According to r2SCAN+D3(BJ), rhombohedral AsCl3 in R-3 (external pressure of 1 GPa) has a length of lattice vector a of 6.290 Å, a c lattice constant of 18.71 Å, a mass density of 2.817 g/cc and a mean nearest-neighbour distance of 2.208 Å.

According to rev-vdW-DF2, orthorhombic HgPNI2 in Amm2 (external pressure of 1 GPa) has a length of lattice vector a of 3.928 Å, a lattice parameter b of 10.51 Å, a c lattice constant of 7.046 Å, a mass density of 5.703 g/cc, a mean nearest-neighbour distance of 2.237 Å and a shortest I–X distance (X in the first shell) of 3.014 Å.

At the GGA-PBEsol level, trigonal ordered Mg0.5Zn0.5O in P3m1 shows a length of lattice vector a of 3.267 Å, a c lattice constant of 5.130 Å, a mass density of 4.261 g/cc and a mean nearest-neighbour distance of 1.973 Å.

According to GGA-PBEsol, trigonal Ga2NAs in P3m1 has a length of lattice vector a of 3.570 Å, a c lattice constant of 6.025 Å, a mass density of 5.701 g/cc and a mean nearest-neighbour distance of 2.090 Å.

At the GGA-PBE level, monoclinic NiPt3Si4 in Pm (biaxial ε_∥ = -1%, (001) plane) shows a length of lattice vector a of 5.448 Å, a lattice parameter b of 3.535 Å, a c lattice constant of 6.004 Å, a mass density of 10.86 g/cc, a mean nearest-neighbour distance of 2.388 Å and a shortest Ni–X distance (X in the first shell) of 2.361 Å.

According to r²SCAN, TiSi3O8 in P-4m2 (+1% uniaxial strain along [001]) has a length of lattice vector a of 5.354 Å, a c lattice constant of 7.791 Å, a mass density of 1.934 g/cc, a mean nearest-neighbour distance of 1.626 Å, a shortest Ti–X distance (X in the first shell) of 1.789 Å and a first-shell Ti bond distance (max.) of 1.789 Å.

According to LDA, delta-MoN in P63mc (biaxial ε_∥ = -1%, (0001) plane) has a length of lattice vector a of 5.604 Å, a c lattice constant of 5.632 Å, a mass density of 9.537 g/cc, a mean nearest-neighbour distance of 2.120 Å, a shortest Mo–X distance (X in the first shell) of 2.106 Å and a first-shell Mo bond distance (max.) of 2.184 Å. Experiment gives unstrained MoN (hexagonal) a density of 9.2 g/cm³ (298 K). Experiment gives unstrained MoN (hexagonal, N superlattice, P63mc) a = 5.725, c = 5.608 Å.

At the GGA-PBE level, tetragonal ZrNbPb2O6 in P4/mmm shows a length of lattice vector a of 4.136 Å, a c lattice constant of 8.278 Å, a mass density of 8.145 g/cc, a mean nearest-neighbour distance of 2.223 Å, a shortest O–X distance (X in the first shell) of 2.014 Å and a first-shell O bond distance (max.) of 2.125 Å.

According to GGA-PBE, MnP-type WP in Pnma (+2.25% biaxial strain in the (001) plane) has a length of lattice vector a of 5.885 Å, a lattice parameter b of 3.343 Å, a c lattice constant of 6.143 Å, a mass density of 11.80 g/cc, a mean nearest-neighbour distance of 2.485 Å and a shortest P–X distance (X in the first shell) of 2.485 Å. Experimentally, WP (Pnma) has a = 5.732, b = 3.249, c = 6.225 Å (single crystal, 120 K, single-crystal XRD, on the paper's own axes). Experimentally, unstrained WP (MnP type, Pnma) has a density of 12.06 g/cm³ (direct density measurement).

At the GGA-PBEsol level, trigonal GaTlPAs in P3m1 shows a length of lattice vector a of 4.095 Å, a c lattice constant of 6.835 Å, a mass density of 6.358 g/cc, a mean nearest-neighbour distance of 2.489 Å, a shortest P–X distance (X in the first shell) of 2.460 Å and a first-shell P bond distance (max.) of 2.589 Å.

At the GGA-PBEsol level, monoclinic AlIn2Cu3O6 in C2/m shows a length of lattice vector a of 14.83 Å, a lattice parameter b of 3.124 Å, a c lattice constant of 6.722 Å, a mass density of 6.117 g/cc, a mean nearest-neighbour distance of 1.893 Å and a β (conventional cell) of 108.7 deg.

According to GGA-PBE, hexagonal In3CoTm8 in P63mc has a length of lattice vector a of 10.23 Å and a c lattice constant of 6.928 Å. Experiment gives it a = 10.186, c = 6.846 Å (X-ray powder diffraction).

At the GGA-PBEsol level, SrCu2N2 in P2/m (+0.75% biaxial strain in the (010) plane) shows a length of lattice vector a of 4.087 Å, a lattice parameter b of 3.295 Å, a c lattice constant of 5.431 Å, a mass density of 5.830 g/cc, a mean nearest-neighbour distance of 2.034 Å and a shortest N–X distance (X in the first shell) of 1.842 Å.

At the GGA-PBEsol level, orthorhombic NiPtGeSi in Pmc21 shows a length of lattice vector a of 3.516 Å, a lattice parameter b of 5.894 Å, a c lattice constant of 5.414 Å, a mass density of 10.49 g/cc and a mean nearest-neighbour distance of 2.342 Å.

At the GGA-PBE level, Zn6STe5 in Cm (+2% biaxial strain in the (010) plane) shows a length of lattice vector a of 16.17 Å, a lattice parameter b of 4.218 Å, a c lattice constant of 10.38 Å, a mass density of 5.181 g/cc, a mean nearest-neighbour distance of 2.587 Å and a shortest Te–X distance (X in the first shell) of 2.645 Å.

According to GGA-PBE, tetragonal Pb3CoSb in P42/mnm has a length of lattice vector a of 11.38 Å and a c lattice constant of 3.999 Å.

At the GGA-PBE level, trigonal MoNbN2 in P-3m1 (under uniaxial strain of -2% in the [0001] direction) shows a length of lattice vector a of 2.906 Å, a c lattice constant of 5.639 Å, a mass density of 8.732 g/cc, a mean nearest-neighbour distance of 2.184 Å, a shortest Nb–X distance (X in the first shell) of 2.206 Å and a first-shell Nb bond distance (max.) of 2.206 Å.

According to GGA-PBE, monoclinic TiSi2O6 in C2 (biaxial ε_∥ = -3%, (001) plane) has a length of lattice vector a of 9.175 Å, a lattice parameter b of 4.891 Å, a c lattice constant of 5.786 Å, a mass density of 2.559 g/cc, a mean nearest-neighbour distance of 1.649 Å and a shortest O–X distance (X in the first shell) of 1.626 Å.

According to GGA-PBEsol, tetragonal CSi9 in I-4m2 has a length of lattice vector a of 3.682 Å, a c lattice constant of 26.21 Å, a mass density of 2.474 g/cc and a mean nearest-neighbour distance of 2.240 Å.

According to GGA-PBE, orthorhombic TiSiO4 in Cmmm has a length of lattice vector a of 6.296 Å, a lattice parameter b of 6.360 Å, a c lattice constant of 2.805 Å, a mass density of 4.138 g/cc, a mean nearest-neighbour distance of 1.840 Å and a shortest O–X distance (X in the first shell) of 1.820 Å.

At the GGA-PBEsol level, orthorhombic Al4Co2RhRu in Pmm2 shows a length of lattice vector a of 2.927 Å, a lattice parameter b of 4.096 Å, a c lattice constant of 16.36 Å, a mass density of 7.277 g/cc, a mean nearest-neighbour distance of 2.477 Å and a shortest Co–X distance (X in the first shell) of 2.419 Å.

According to GGA-PBE, WMoZn12 in R-3m has a length of lattice vector a of 5.440 Å, a c lattice constant of 26.66 Å, a mass density of 7.759 g/cc, a mean nearest-neighbour distance of 2.719 Å, a shortest Mo–X distance (X in the first shell) of 2.719 Å and a first-shell Mo bond distance (max.) of 2.720 Å.

At the r²SCAN level, orthorhombic Zr2SnSr3O9 in Cmmm (external pressure of 12 GPa) shows a length of lattice vector a of 5.702 Å, a lattice parameter b of 17.11 Å, a c lattice constant of 4.048 Å, a mass density of 5.955 g/cc, a mean nearest-neighbour distance of 2.172 Å and a mean radius of the first coordination shell around the strontium site of 2.833 Å.

According to GGA-PBEsol, ZnIn2Se4 in I-4 (+1% biaxial strain in the (001) plane) has a length of lattice vector a of 5.732 Å, a c lattice constant of 11.38 Å, a mass density of 5.426 g/cc, a mean nearest-neighbour distance of 2.505 Å, a shortest Se–X distance (X in the first shell) of 2.464 Å and a first-shell Se bond distance (max.) of 2.607 Å. Experiment gives unstrained ZnIn2Se4 (defect chalcopyrite, I-4) a = 5.711, c = 11.42 Å (298 K) and a density of 5.44 g/cm³.